Compound & Space group & System & measured & Method & Result \\
\hline
UB2N4 & C222 & - & - & r2SCAN & theoretical band-gap energy 0.18 eV \\
NbNiIr & #44 & (110) slab, spin-unpolarized & - & r2SCAN & surface energy per unit area 2.12 J/m² \\
HgCr2S4 & Fd-3m & element: Cr & - & r²SCAN+U+V & average Hubbard interaction ⟨U⟩ by the linear-response (LR) method at the r2SCAN level 5.74 eV; mean linear-response V (metal–ligand, r2SCAN) 0.33 eV \\
Lu$_2$CCl$_2$ & #166 & - & - & r²SCAN+rVV10 & net spin moment 0.00 μB/atom \\
SrCoFeO$_4$ & #9 & - & - & r²SCAN+U & largest atomic magnetic moment 3.63 Bohr magnetons; saturation magnetization 0.11 T; ferromagnetic stabilization energy relative to the lowest competing magnetic order -288 meV per magnetic atom \\
PtSBr$_2$ & #115 & - & - & PBE & V/N 36.1 Å³/atom \\
Mn$_3$Cl$_8$ & #12 & - & - & r²SCAN+U+rVV10 & theoretical smallest valence-to-conduction band separation at the same k-point 0.33 eV \\
CaNb$_2$N$_4$ & #13 & - & - & r²SCAN+rVV10 & net spin moment 0.00 μB/atom \\
Rb$_3$Pt$_2$Sc$_3$S$_{10}$ & #8 & - & - & r2SCAN & V/N 25.4 Å³/atom \\
LiAgMnTe$_2$ & #43 & - & - & r2SCAN & maximum altermagnetic splitting ΔE$_{max}$ 0.28 eV; average altermagnetic spin splitting 0.049 eV; E(lowest non-altermagnetic order) − E(lowest altermagnetic order) 15.9 meV per magnetic atom \\
CoCl$_2$·2H$_2$O & #71 & - & CoH4Cl2O2 (C2/m): volume 12.02 Å³/atom (5 K, diffraction) & PBE & V/N 13.5 Å³/atom \\
LiCo$_2$CrO$_4$ & #13 & - & - & r²SCAN+U & largest atomic magnetic moment 2.59 Bohr magnetons; saturation magnetization 1.42 T; ferromagnetic stabilization energy relative to the lowest competing magnetic order 2 meV per magnetic atom \\
LuScZrO$_5$ & #9 & - & - & r2SCAN & net spin moment 0.00 μB/atom \\
KV3O5 & P21 & - & - & r²SCAN+U & V/N 12.0 Å³/atom \\
Eu$_2$ZnH$_4$Br$_2$ & #5 & - & - & r²SCAN+U, with Eu²⁺ and U = 5 eV & bottom of the unoccupied 4f states (r2SCAN+U) 10.8 eV; energy position of the topmost occupied 4f state from r²SCAN+U 0.4 eV \\
CsKSrSn$_4$ & #160 & - & - & PBE & ΔH$_f$ -0.36 eV per atom \\